DFT results

When NaCaB5O6(OH)6·5H2O (P-1) is calculated with rev-vdW-DF2, the lattice constant a is 6.604 Å, the lattice constant b is 8.712 Å, the lattice constant c is 12.784 Å, the cell angle α is 105.18 degrees, the cell angle β is 90.53 degrees and the cell angle γ is 108.32 degrees.

We ran B3LYP on Ba4Au3Ge20 (Pm-3n) and found that its lattice constant a is 11.065 Å. Experimentally, Ba4Au3Ge20 (Pm-3n) has a = 10.799 Å (diffraction).

We ran HSEsol on marcasite-type FeSe2 (Pnnm) and found that its lattice constant a is 4.700 Å, its lattice constant b is 5.703 Å and its lattice constant c is 3.559 Å. As measured, it has a = 4.788, b = 5.778, c = 3.582 Å (198 K, diffraction, on the paper's own axes).

When β-LiGaO₂ is calculated with HSE06, the lattice constant a is 5.406 Å, the lattice constant b is 6.359 Å and the lattice constant c is 5.017 Å. As measured, it has a = 5.395, b = 6.367, c = 5.005 Å (diffraction, on the paper's own axes).

When MnNb₂O₆ (Pbcn) is calculated with r2SCAN+D3 (remark: D3 may have made this false), the lattice constant a is 14.380 Å, the lattice constant b is 5.748 Å and the lattice constant c is 5.060 Å. Experimentally, MnNb2O6 (Pbcn) has a = 14.424, b = 5.761, c = 5.084 Å (diffraction, on the paper's own axes).

We ran revTPSS on orthoferrite YFeO₃ and found that its lattice constant a is 5.633 Å, its lattice constant b is 7.583 Å and its lattice constant c is 5.256 Å. In the lab, it shows a = 5.591, b = 7.604, c = 5.282 Å (powder XRD, on the paper's own axes).

We ran PBEsol on chalcopyrite CuGaTe₂ (I-42d) and found that its lattice constant a is 5.987 Å and its lattice constant c is 11.958 Å. Experimentally, it has a = 6.013, c = 11.93 Å (chalcopyrite, 298 K).

We ran HSEsol on CaZn₂N₂ (P-3m1) and found that its lattice constant a is 3.416 Å and its lattice constant c is 5.920 Å. Experiment gives CaZn2N2 (P-3m1) a = 3.464, c = 6.01 Å (powder X-ray diffraction).

When orthorhombic perovskite TbScO₃ is calculated with rev-vdW-DF2, the lattice constant a is 5.736 Å, the lattice constant b is 7.907 Å and the lattice constant c is 5.436 Å. Experimentally, it has a = 5.454, b = 5.723, c = 7.915 Å (orthorhombic perovskite, single crystal, Pbnm setting, on the paper's own axes).

When pyrite-type NiS2 (Pa-3) is calculated with PBEsol, the lattice constant a is 5.518 Å. When it is measured, a = 5.69 Å (pyrite, single crystal).

When LuFeO₃ orthoferrite is calculated with revPBE+D3, the lattice constant a is 5.588 Å, the lattice constant b is 7.580 Å and the lattice constant c is 5.190 Å. In experiments on it, a = 5.215, b = 5.554, c = 7.564 Å (orthorhombic perovskite, Pbnm setting, powder XRD, on the paper's own axes).

We ran revPBE on CsCl-type HoRh and found that its lattice constant a is 3.432 Å. Experimentally, HoRh (Pm-3m) has a = 3.377 Å (CsCl type, 298 K).

When post-perovskite CaPtO₃ is calculated with HSEsol, the lattice constant a is 3.096 Å, the lattice constant b is 9.832 Å and the lattice constant c is 7.253 Å. Experimentally, it has a = 3.126, b = 9.92, c = 7.351 Å (on the paper's own axes).

We ran AM05 on LaIr2 (Fd-3m) and found that its lattice constant a is 7.622 Å. In the lab, it shows a = 7.686 Å (C15 Cu2Mg type).

We ran PBEsol on CoP₃ skutterudite and found that its lattice constant a is 7.640 Å. In experiments on it, a = 7.707 Å (skutterudite, 298 K).

When delafossite PdCrO₂ is calculated with r2SCAN+D4, the lattice constant a is 2.978 Å and the lattice constant c is 18.023 Å. Experiment gives it a = 2.923, c = 18.093 Å (delafossite, 300 K, hexagonal setting, synchrotron X-ray powder diffraction).

When trirutile NiTa₂O₆ is calculated with r2SCANh, the lattice constant a is 4.716 Å and the lattice constant c is 9.086 Å. As measured, it has a = 4.722, c = 9.15 Å (trirutile).

We ran revPBE+D3 on AuCd-type MoPt and found that its lattice constant a is 4.438 Å, its lattice constant b is 2.708 Å and its lattice constant c is 4.890 Å. As measured, it has a = 4.475, b = 2.729, c = 4.914 Å (on the paper's own axes).

When defect chalcopyrite HgGa2Se4 (I-4) is calculated with r2SCAN-L, the lattice constant a is 5.832 Å and the lattice constant c is 10.847 Å. As measured, HgGa2Se4 (I-4) has a = 5.715, c = 10.78 Å (defect chalcopyrite, 298 K).

We ran r2SCAN0 on LaCuOTe (P4/nmm) and found that its lattice constant a is 4.175 Å and its lattice constant c is 9.404 Å. Experimentally, LaCuOTe (P4/nmm) has a = 4.181, c = 9.344 Å.

We ran PBE on thiospinel CuV₂S₄ and found that its lattice constant a is 9.836 Å. When it is measured, a = 9.824 Å (spinel).

We ran r2SCAN on spinel CuRh₂S₄ (Fd-3m) and found that its lattice constant a is 9.804 Å. When it is measured, a = 9.79 Å (spinel).

When K2Sn2S5 (C2/c) is calculated with r2SCAN, the lattice constant a is 11.137 Å, the lattice constant b is 7.843 Å, the lattice constant c is 11.696 Å and the cell angle β is 108.30 degrees.

We ran BEEF-vdW on beta-CdTeO₃ (Pnma) and found that its lattice constant a is 7.717 Å, its lattice constant b is 14.776 Å and its lattice constant c is 11.302 Å. Measurements on CdTeO3 (Pnma) find a = 7.458, b = 14.522, c = 11.046 Å (293 K, diffraction, on the paper's own axes).

When Pt is calculated with PBEsol, the lattice constant a is 3.918 Å. In the lab, it shows a = 3.924 Å (291 K, X-ray diffraction).

We ran BLYP on HoIr (Pm-3m) and found that its lattice constant a is 3.464 Å. When HoIr (Pm-3m) is measured, a = 3.383 Å (CsCl type).

We ran vdW-DF-cx on B2 TiRu (Pm-3m) and found that its lattice constant a is 3.050 Å. Experimentally, it has a = 3.06 Å.

When HoVO₄ (I4₁/amd) is calculated with MS2, the lattice constant a is 7.077 Å and the lattice constant c is 6.236 Å. In experiments on it, a = 7.06, c = 6.25 Å (diffraction).

When ZnBr₂ (I4₁/acd) is calculated with PBE (remark: it relaxed far from the starting structure), the lattice constant a is 12.787 Å and the lattice constant c is 21.436 Å. When it is measured, a = 11.434, c = 21.8 Å.

We ran HSE06 on CsInTe₂ (C2/c) and found that its lattice constant a is 12.588 Å, its lattice constant b is 12.589 Å, its lattice constant c is 18.313 Å and its cell angle β is 99.86 degrees.

When Cs₂SnP₂Se₆ (P2₁/c) is calculated with r2SCAN+rVV10, the lattice constant a is 10.080 Å, the lattice constant b is 12.770 Å, the lattice constant c is 11.274 Å and the cell angle β is 94.26 degrees.

When L10 PtHg is calculated with HSEsol, the lattice constant a is 2.970 Å and the lattice constant c is 3.854 Å. As measured, it has a = 2.971, c = 3.825 Å (diffraction).